DFT (r2SCAN) gives hexagonal Ca₆RuGa₂ (P6̄2m) a μ_0M_s of 0.014 T and a spin polarization at EF of -8 %.
r2SCAN+U+rVV10 predicts that Ni(NO3)2·4H2O (P-1) has a μ_0M_s of 0.13 T.
DFT (r2SCAN) gives monoclinic Co₃GeSe₅ (P2/m) a μ_0M_s of 0.085 T and a spin polarization at EF of 83 %.
DFT (r2SCAN) predicts that tetragonal Ni₂MnIn (I4/mmm) has a μ_0M_s of 1.05 T and a spin polarization at EF of -17 %. In the lab, Ni2MnIn (Fm-3m) shows a saturation moment per atom of 1.1 μB (powder, ground-state spontaneous magnetisation).
r2SCAN+U predicts that monoclinic Ca₃GdTi₄O₁₂ (Pm) has a μ_0M_s of 0.31 T and a spin polarization at EF of -99 %.
r2SCAN+U+rVV10 gives monoclinic RbCuMnBr₆ (C2) a μ_0M_s of 0.20 T.
DFT (r2SCAN) predicts that tetragonal YCr₂Fe₂ (I4/mmm) has a μ_0M_s of 0.18 T and a spin polarization at EF of 14 %.
DFT (r2SCAN) predicts that orthorhombic CrFe₁₄Co (Cmmm) has a μ_0M_s of 2.19 T and a spin polarization at EF of -25 %.
DFT (r2SCAN) gives tetragonal Rh₂CoSn (I4/mmm) a μ_0M_s of 0.55 T and a spin polarization at EF of -21 %. When Rh2CoSn (I4/mmm) is measured, the saturation moment per atom is 0.61 μB.
DFT (r2SCAN) predicts that monoclinic Fe₄Ni₅Pd₂ (C2/m) has a μ_0M_s of 1.42 T and a spin polarization at EF of -63 %.
DFT (r2SCAN) predicts that tetragonal Fr₄TcO₅ (I4) has a μ_0M_s of 0.047 T.
DFT (r2SCAN) predicts that rhombohedral AlMo₄S₈ (R3m) has a μ_0M_s of 0.050 T.
r2SCAN+U+rVV10 gives rhombohedral K₃Na₈Fe(NO₃)₂(SO₄)₆·6H₂O (R3̄) a μ_0M_s of 0.071 T.
DFT (r2SCAN) predicts that cubic TiMnRhIr (F4̄3m) has a μ_0M_s of 1.00 T and a spin polarization at EF of 37 %.
r2SCAN+rVV10 gives monoclinic Ag₃ReBr₆Cl₂ (C2/m) a μ_0M_s of 0.074 T and a spin polarization at EF of 96 %.
r2SCAN+U gives tetragonal ZrWO₄ (I4₁/amd) a μ_0M_s of 0.37 T.
DFT (r2SCAN) predicts that triclinic K₂TaF₈ (P1̄) has a μ_0M_s of 0.055 T.
DFT (r2SCAN) predicts that monoclinic CrFe₃Pd₆ (P2₁/m) has a μ_0M_s of 0.92 T and a spin polarization at EF of -48 %.
DFT (r2SCAN) predicts that tetragonal Ti₅Al₂Sn (I4/mcm) has a μ_0M_s of 0.18 T and a spin polarization at EF of -1 %.
r2SCAN+U predicts that triclinic NaNpO₂(AsO₄) (P1̄) has a μ_0M_s of 0.082 T.
DFT (r2SCAN) gives tetragonal Cr₂NiRh₉ (P4/mmm) a μ_0M_s of 0.12 T and a spin polarization at EF of 29 %.
DFT (r2SCAN) predicts that rhombohedral Li₂PuPd₂P₂ (R3̄m) has a μ_0M_s of 0.51 T and a spin polarization at EF of 70 %.
r2SCAN+rVV10 gives orthorhombic Cs₂Cu₂VTe₄ (C222) a μ_0M_s of 0.041 T and a spin polarization at EF of 100 %.
DFT (r2SCAN) predicts that hexagonal ScTiSi (P6̄2m) has a μ_0M_s of 0.23 T and a spin polarization at EF of -37 %.